[PBEsol] CdZnF4 in Cmmm, -1% uniaxial strain along [100]: ΔE vs. the undeformed cell = 0.582 meV per atom, uniaxial normal stress (compression negative) = -1.109 GPa
[HSE06@PBE] PdPtSe₂S₂, isolated sheet, uniaxially strained by +2.25% along a shortest lattice vector, transverse dimensions unchanged: calculated band gap = 1.95 eV
[PET-MAD-S 1.6 (machine-learned potential)] rutile titanium dioxide in P4₂/mnm, #136, +3% biaxial strain in (100), no Poisson relaxation (remark: without LO-TO splitting): top zone-centre optical mode = 727 cm^-1; vs expt.: unstrained TiO2 (rutile, P42/mnm): highest zone-centre phonon = 826 cm⁻¹ (Raman)
[PBEsol+U] rutile molybdenum dioxide: electronic DOS in a window of about ±0.4 eV centered on the Fermi energy = 0.338 states/eV per atom
[PET-MAD-S 1.6 (machine-learned potential)] rhombohedral Sc₃In₂N₅ in R3̄m, #166, (0001)-plane biaxial strain: +1.5%: ΔE vs. the undeformed cell = 7.137 meV per atom, mean in-plane stress (negative in compression) = 6.347 GPa
[r²SCAN] cubic yttrium orthoaluminate in Pm3̄m, #221, at the lattice parameters of LaAlO₃: G_H = 119.9 GPa, Young's modulus (Voigt–Reuss–Hill average) = 285.7 GPa, single-crystal elastic constant C11 = 285.7 GPa, single-crystal elastic constant C12 = 88.55 GPa, single-crystal elastic constant C44 = 136.7 GPa
[PBE0@PBE] Ca4NSbBr2 in I-4m2: calculated minimum direct band gap = 3.164 eV
[optB86b-vdW] hexagonal tungsten phosphide in P6₃/mmc, #194, pressure 2.5 GPa, wurtzite (B4) input structure: electronic DOS in a window of about ±0.2 eV centered on the Fermi energy = 0.948 states/eV per atom, average v_F = 4.115 10⁵ m/s, relative enthalpy ΔH (vs. WC-type) = 795.8 meV per atom
[PBEsol] orthorhombic InAlPAs in Pmm2, #25, (001)-plane biaxial strain: -4.5% (remark: without LO-TO splitting): top zone-centre optical mode = 424 cm^-1
[PBE] cubic CoCuAl₂ in Fm3̄m, #225: formation energy from the elements = -0.37 eV per atom
[LAK] orthorhombic HfNb₂TiO₈ in Cmm2, #35, (010)-plane biaxial strain: +3% (remark: doubtful: the average over energy may be far from the value at the Fermi level itself, and can even change the other way): electronic DOS in a window of about ±0.4 eV centered on the Fermi energy = 0.388 states/eV per atom
[r²SCAN] monoclinic PdPt₃SiGe₃ in Pm, #6, (001)-plane biaxial strain: -1.5%: lattice parameter a = 5.650 Å, lattice parameter b = 3.604 Å, unit-cell parameter c = 6.221 Å, ρ = 12.29 g/cm^3, mean nearest-neighbour distance = 2.459 Å, d_min(Ge–first shell) = 2.469 Å
[PBEsol] BiSbSe₃, isolated sheet, +2.4% equibiaxial in-plane strain: calculated minimum direct band gap = 0.933 eV
[r²SCAN] YSc2AlN4 in Cm, +0.75% biaxial strain in the (100) plane: lattice parameter a = 10.49 Å, lattice parameter b = 3.187 Å, unit-cell parameter c = 5.693 Å, ρ = 4.619 g/cm^3, mean nearest-neighbour distance = 2.145 Å, d_min(Al–first shell) = 2.018 Å
[r²SCAN] Al2Cu in I4/mmm, at 3 GPa: electronic DOS in a window of about ±0.2 eV centered on the Fermi energy = 0.350 states/eV per atom
[PBE] monoclinic ZrTi₃O₈ in Cm, #8, pressure: 5 GPa: longest O–neighbour distance in the first coordination sphere = 2.166 Å, ΔV/V_0 = -2.801 %
[PBEsol] Zr4Ti2NbN7 in R-3m (remark: doubtful: it includes the strain energy of another functional's geometry): formation energy from the elements = -1.88 eV per atom
[PET-OMat-S (machine-learned potential)] L10 NiCu in P4/mmm, #123: atomic volume = 11.2 Å3/atom
[PBEsol] trigonal AlBP₂ in P3m1, #156: atomic volume = 15.8 Å3/atom
[r2SCAN+rVV10] Re2O4Cl5 in P1, +1.5% biaxial strain in the (001) plane, other dimensions held (remark: doubtful): hole conductivity effective mass (directional harmonic mean) = 5.768 m0
[HSE06] tetragonal PbHfO₂S in P4/mmm, #123, pressure: 6 GPa: calculated band gap = 1.84 eV
[r²SCAN] monoclinic HfTiMo₂Si₄ in Pm, #6 (remark: doubtful: it includes the strain energy of another functional's geometry): formation energy from the elements = -0.53 eV per atom
[WC] cubic thallium(I) fluoride in Pm3̄m, #221: atomic volume = 18.1 Å3/atom; vs expt.: TlF (Pma2): volume = 21.63 Å³/atom (diffraction)
[GW (G₀W₀@PBE)] zinc blende indium phosphide in F4̄3m, #216: calculated minimum direct band gap = 1.220 eV; vs expt.: band gap = 1.42 eV (zincblende)